DFT results

Compound; Space group; Theory; Remark; net magnetic moment μ [μB/atom]; expt.
NiPbSb3Y4; Immm, No. 71; DFT-r2SCAN; -; 0.00; -
GeY2Zn; Pmc21, No. 26; DFT-r2SCAN; -; 0.22; -
Ag3NaS2; R-3m, No. 166; DFT-r2SCAN; -; 0.00; -
Al2Be2MgN4; P-3m1, No. 164; DFT-PBEsol; -; 0.00; -
double perovskite Ca3O6W; -; r2SCAN+U; -; 0.00; -
Al4Se8TcZn; P-4, No. 81; r2SCAN+rVV10; -; 0.00; -
Sr2NiO3Cl; P4/nmm; DFT-r2SCAN; the magnetic order is undecided; 0.14; -
Al2As2K2O7; R-3m, No. 166; r2SCAN+rVV10; -; 0.00; -
CCl2Ta2; P63/mmc, No. 194; r2SCAN+rVV10; -; 0.00; -
LiIrTe2; P-3m1; DFT-r2SCAN; -; 0.00; -
Br2Pt; P21/c, No. 14; r2SCAN+rVV10; -; 0.00; -
RbYTe2; R-3m; DFT-r2SCAN; -; 0.00; -
BeC2N2Pt; P42/mmc, No. 131; DFT-r2SCAN; -; 0.00; -
SmAgS2; R-3m; vdW-DF-cx; 4f moments left out; 0.00; -
Ga2S2Te; I41md, No. 109; r2SCAN+rVV10; -; 0.00; -
CoF6Na3; P21/c, No. 14; DFT-r2SCAN; -; 0.00; -
O2Si; I212121, No. 24; r2SCAN0; -; 0.00; -
Al2AsTe; R-3m, No. 166; DFT-r2SCAN; -; 0.00; -
TaVSi; I4/mmm; DFT-r2SCAN; -; 0.00; -
CuLiMn3S4; Pban, No. 50; DFT-PBE; -; 0.00; -
AsLi2Ni3O8; R-3, No. 148; r2SCAN+U; the magnetic order is undecided; 0.21; -
AsMn; P63/mmc, No. 194; r2SCAN+U; -; 2.00; saturation moment per atom 1.7 μB (hexagonal NiAs-type, single crystal, 0 K, magnetization)
B4Ni9Zn7; Pm, No. 6; DFT-r2SCAN; -; 0.00; -
SiSrZn; P63/mmc, No. 194; r2SCAN+rVV10; -; 0.00; -